Calculations on h-BN (P6₃/mmc) (under an applied pressure of 1.5 GPa) with r²SCAN+rVV10 (remark: doubtful) yield a hole mass (harmonic mean over directions) of 0.951 m_e.
Calculations on SnPb₂CGe₂ (P3m1) with DFT-PBEsol yield a density of states within about 0.2 eV of the Fermi level of 0.383 states/eV per atom.
With DFT (r2SCAN), we obtain for W3C (Pnma) a volume of 13.1 Å³ per atom.
Calculations on Cs₄SnGeCl₁₂ (R3̄m) with DFT-PBEsol yield a static dielectric constant of 6.0.
With DFT-PBE, we obtain for Co3Cu7Sb3 (P63) a largest spin moment on one atom of 0.250 μB.
Calculations on ordered In₀.₅Al₀.₅Sb (P4̄m2) (-1.5% equibiaxial strain in (001)) with MACE-MPA-0 (machine-learned potential) yield a lowest optical phonon at the zone centre (negative if imaginary) of 52.67 cm⁻¹.
With SevenNet-0+D3(BJ) (machine-learned potential), we obtain for Ga2TeSe (R3m) (+2% biaxial strain in the (0001) plane, other dimensions held) (remark: without LO-TO splitting) a highest zone-center phonon of 255 cm⁻¹.
With DFT-PBE, we obtain for Ga₂Al₂BP₅ (R3m) (under uniaxial strain of -1.5% in the [112̄0] direction) a mean transverse strain of 0.346 %.
Calculations on SnSi3C4 (Amm2) with DFT-PBE yield an electron effective mass of 0.30 electron masses.
With HSE03, we obtain for ordered In₀.₄Al₀.₆As (R3m) a calculated smallest direct gap of 1.147 eV.
With DFT-PBEsol, we obtain for Mg₆ZnO₇ (C2/m) a shortest distance from Zn to its first shell of neighbours of 2.131 Å and a longest distance from Zn to its first shell of neighbours of 2.138 Å.
With DFT (LDA), we obtain for CdZnTe2 (R3m) (remark: without LO-TO splitting) a highest zone-center phonon of 184 cm⁻¹.
Calculations on SiO₂ (Fddd) with DFT-PBEsol yield a lowest optical phonon at the zone centre (negative if imaginary) of -31.13 cm⁻¹, a mean electronic relative permittivity of 2.371 and a long-wavelength refractive index (mean over directions) of 1.540. As measured, SiO2 (amorphous) has an electronic permittivity of 2.1. As measured, SiO2 (quartz, P3121) has a refractive index of 1.55 (visible range).
Calculations on GaSiGe₂ (P2) with PET-OMat-S (machine-learned potential) (remark: without LO-TO splitting) yield a highest zone-center phonon of 237 cm⁻¹.
With DFT (r2SCAN), we obtain for Ga2AsN (P-4m2) a density of 5.767 g/cm³, a mean distance to the nearest neighbour of 2.138 Å, a lattice constant a of 3.604 Å, a lattice constant c of 5.063 Å and a mean distance from the N site to its 4 nearest neighbours of 2.063 Å.
Calculations on CaPbF₄ (R3̄m) (+2% equibiaxial strain in (0001)) with PET-MAD-S 1.6 (machine-learned potential) yield an energy relative to the unstrained cell of 4.282 meV/atom and a mean in-plane stress, positive in tension of 2.181 GPa.
With HSE03, we obtain for MnSiN₂ (Pna2₁) a calculated band gap of 3.71 eV. Measurements on it find a band gap of 3.5 eV (powder, diffuse reflectance).
With PET-OMAD-S (machine-learned potential), we obtain for Sc3AlN4 (R-3m) (+2% uniaxial strain along [11-20]) a volume of 10.5 Å³ per atom.
With DFT (r2SCAN), we obtain for Zn₃TlPAs₂ (P6̄m2) (+0.5% equibiaxial strain in (0001)) a density of states within about 0.2 eV of the Fermi level of 0.478 states/eV per atom, an energy relative to the unstrained cell of 0.462 meV/atom and a mean in-plane stress, positive in tension of 0.544 GPa.
Calculations on ordered Cd₀.₈Zn₀.₂Te (R3m) with Stillinger-Weber (force field) (remark: without LO-TO splitting) yield a highest zone-center phonon of 260 cm⁻¹.
With DFT-PBEsol, we obtain for Sc₂BiFeO₆ (Cm) (remark: doubtful) an electron effective mass of 4.81 electron masses.
Calculations on ZrSn2S6 (C2/m) with r²SCAN+D3(BJ) yield an electron effective mass of 0.78 electron masses.
With DFT-PBE, we obtain for Pb₂ZrGeN₄ (Cm) a calculated band gap of 1.77 eV.
Calculations on KNa2SbBr6 (P4/m) with DFT-PBE yield a lowest optical phonon at the zone centre (negative if imaginary) of -107.2 cm⁻¹.